Calculated properties

When a (11-20)-oriented surface of ordered Ga0.5Al0.5N (space group P3m1, no. 156) (7.9 Å film) is calculated with PBE+D4, the VBM depth below vacuum is 5.69 eV.
When the (11-20) surface of GeSi5 (space group P3m1) (7.7 Å film, hydrogen-capped) is calculated with GGA-PBE, the VBM depth below vacuum is 4.73 eV.
When a (110)-oriented surface of anatase titanium dioxide (space group I41/amd, no. 141) (6.6 Å film) is calculated with DFT-LDA, the VBM depth below vacuum is 6.79 eV. Experiment gives TiO2 (anatase, I41/amd) an ionisation energy of 7.3 eV (valence band maximum relative to vacuum).
We ran r²SCAN on a (11-20)-oriented surface of Cd2PCl (space group P3m1, no. 156) (4.3 Å film) and found that its VBM depth below vacuum is 5.82 eV.
When a (11-20)-oriented surface of wurtzite cadmium sulfide (space group P63mc, no. 186) (8.3 Å film) is calculated with PBE0@PBE, the VBM depth below vacuum is 7.16 eV. As measured, CdS (P63mc) has an ionisation energy of 7.21 eV.
We ran r²SCAN+D3(BJ) on a two-dimensional crystal of GeCrTe3 (space group R-3, no. 148) (1 layer) and found that its VBM depth below vacuum is 5.13 eV.
We ran r²SCAN on Ti_Sb (site 1 of 3) in a sheet of BiSb3Se6 (1 in 6) (remark: doubtful) and found that its VBM depth below vacuum is 5.06 eV.
We ran DFT-LDA on a (010)-oriented surface of ordered Ga0.6Al0.4As0.4Sb0.6 (space group Cm, no. 8) (8.4 Å film) and found that its VBM depth below vacuum is 4.96 eV.
We ran GGA-PBE on a (11-20)-oriented surface of ilmenite-type potassium metaantimonate (8.2 Å film) and found that its VBM depth below vacuum is 6.21 eV.
When the (010) surface of SnSi2Ge3 (space group Imm2) (18.2 Å film, hydrogen-capped) is calculated with PBE0@PBE, the VBM depth below vacuum is 4.81 eV.
We ran DFT-LDA on a (11-20)-oriented surface of ordered In0.25Ga0.75Sb (space group R3m, no. 160) (11.2 Å film) and found that its VBM depth below vacuum is 4.63 eV.
When the (100) surface of GaAlWO6 (space group P-421m) (6.9 Å film) is calculated with PBE0@PBE, the VBM depth below vacuum is 9.41 eV.
We ran DFT-LDA on a sheet of TlI (space group Cmcm) (4 layers) and found that its VBM depth below vacuum is 5.34 eV. When TlI (Cmcm) is measured, the ionisation energy is 5.6 eV (photoelectric emission).
We ran r²SCAN+D3(BJ)-ATM on the (100) surface of tetragonal SrTiO3 (space group I4/mcm) (8.3 Å film) and found that its VBM depth below vacuum is 6.43 eV. Experimentally, SrTiO3 (cubic perovskite, Pm-3m) has an ionisation energy of 7.5 eV ((001) face, photoelectron spectroscopy).
When a (11-20)-oriented surface of wurtzite Si0.5Ge0.5 (7.8 Å film, hydrogen-capped) is calculated with GGA-PBEsol, the VBM depth below vacuum is 4.76 eV.
We ran HSE06@PBE on a two-dimensional crystal of Mo3SeS2Te3 (remark: doubtful) and found that its VBM depth below vacuum is 4.75 eV.
We ran r²SCAN+rVV10 on the (100) surface of Mg5S4Te (space group I-4m2) (6.2 Å film) and found that its VBM depth below vacuum is 5.20 eV.
When a (11-20)-oriented surface of Ge3SSeTe (space group P3m1, no. 156) (9.9 Å film) is calculated with GGA-PBEsol, the VBM depth below vacuum is 4.69 eV.
We ran HSE06@PBE on the (111) surface of C (space group Fd-3m) (14.4 Å film, hydrogen-capped) and found that its VBM depth below vacuum is 4.04 eV.
When a (10-10)-oriented surface of Na2ThF6 (space group P-62m, no. 189) (15.6 Å film) is calculated with r²SCAN+D4, the VBM depth below vacuum is 8.26 eV.
When a (100)-oriented surface of beta-GaAlO3 (17.3 Å film) is calculated with RPBE, the VBM depth below vacuum is 6.62 eV.
We ran WC on a (11-20)-oriented surface of PbCdSeTe (space group R3m, no. 160) (6.5 Å film) and found that its VBM depth below vacuum is 4.99 eV.
We ran GGA-PBEsol on a (11-20)-oriented surface of CaCdF4 (space group R-3m, no. 166) (3.8 Å film) and found that its VBM depth below vacuum is 7.46 eV.
When a (11-20)-oriented surface of indium nitride (9.0 Å film) is calculated with B3LYP, the VBM depth below vacuum is 6.05 eV.
When a (110)-oriented surface of ordered Ge0.5Si0.5O2 (space group C2221, no. 20) (10.0 Å film) is calculated with GGA-PBEsol, the VBM depth below vacuum is 8.08 eV.
When the (110) surface of rock-salt CaO (space group Fm-3m) (3.4 Å film) is calculated with r²SCAN, the VBM depth below vacuum is 3.98 eV.
We ran PBE+D3(BJ) on a two-dimensional crystal of ordered InSe0.5S0.5 (space group R3m, no. 160) (2 layers) (remark: doubtful) and found that its VBM depth below vacuum is 6.04 eV.
When a (11-20)-oriented surface of PbCdSSe (space group R3m, no. 160) (6.3 Å film) is calculated with HSE, the VBM depth below vacuum is 5.80 eV.
We ran PBE+D3(BJ) on a (100)-oriented surface of ordered In0.6Ga0.4As0.8Sb0.2 (space group Imm2, no. 44) (6.4 Å film) and found that its VBM depth below vacuum is 4.69 eV.
When a (11-20)-oriented surface of ScZnAlO4 (space group R3m, no. 160) (8.0 Å film) is calculated with GGA-PBE, the VBM depth below vacuum is 5.74 eV.
We ran HSE06@PBE on a (11-20)-oriented surface of gallium(III) sulfide (space group R-3, no. 148) (9.3 Å film) (remark: doubtful: the cells may differ in a second way, such as a distortion that only some of them made, so their differences needn't come from the stated change) and found that its VBM depth below vacuum is 6.91 eV.
We ran r²SCAN+D3(BJ) on a (100)-oriented surface of In2S2Se (space group C2, no. 5) (19.8 Å film) and found that its VBM depth below vacuum is 6.22 eV.